DFT results

1. ScGa₂O₆B [P2₁/m]: GGA-PBEsol volume per atom 11 Å3/atom
2. Sb3AsO6 [P-1]: r2SCAN+rVV10 volume per atom 17 Å3/atom
3. SnPdLi₂ [F-43m]: r²SCAN volume per atom 16 Å3/atom
4. RuTc₃Y₂ [P6₃/mmc]: r²SCAN volume per atom 18 Å3/atom
5. Na₆H₂TeS [Fm-3m]: r²SCAN volume per atom 19 Å3/atom
6. LaPbNaCl₆ [P-6]: r2SCAN+rVV10 volume per atom 24 Å3/atom
7. Ir₃ThB [Pm-3m]: r²SCAN volume per atom 16 Å3/atom
8. Sn₂Cu₆Ra [P4/mmm]: r²SCAN volume per atom 20 Å3/atom
9. WTaB₃ [Cmcm]: GGA-PBEsol volume per atom 10 Å3/atom
10. FeCoLa₂O₆ [C2/m]: r2SCAN+U volume per atom 12 Å3/atom
11. scheelite-type NaIO₄: r²SCAN volume per atom 14 Å3/atom; vs experiment: volume 14.18 Å³/atom (diffraction)
12. Hg₂LuLa [Fm-3m]: GGA-PBE volume per atom 28 Å3/atom
13. Ni₃KCsAs₃ [Amm2]: r2SCAN+rVV10 volume per atom 23 Å3/atom
14. InCdNi₃S₂ [R-3m]: GGA-PBEsol volume per atom 16 Å3/atom
15. PtRb₂P₂ [Cmcm]: r²SCAN volume per atom 29 Å3/atom
16. CuBa₂AsS [P6₃/mmc]: r²SCAN volume per atom 28 Å3/atom
17. La₃SrSbSe₃ [Pm-3m]: r2SCAN+rVV10 volume per atom 30 Å3/atom
18. B₂O₃ [P4₁2₁2]: r2SCAN+rVV10 volume per atom 10 Å3/atom; vs experiment: B2O3 (P3121): volume 9.05 Å³/atom (diffraction)
19. Na3Li9As4 [Pm-3m]: r²SCAN volume per atom 16 Å3/atom
20. Al₂Be₂Cu₂Co₃ [I4mm]: r²SCAN volume per atom 10 Å3/atom
21. Zr4N3S [P63/mmc]: r²SCAN volume per atom 13 Å3/atom
22. 15R-ZnS: r²SCAN volume per atom 20 Å3/atom; vs experiment: volume 19.85 Å³/atom (15-layer polytype, diffraction)
23. Sn₃IrBa [I4mm]: r²SCAN volume per atom 27 Å3/atom
24. KNa3(SO4)2 [P-3m1]: r2SCAN+rVV10 volume per atom 13 Å3/atom